How well do first-principles methods describe C12H24AgI3S6 (C2/m)?

Volume
- calculated, r²SCAN+rVV10: 12.04 Å³/atom
- expt.: 12.63 Å³/atom (290 K, diffraction)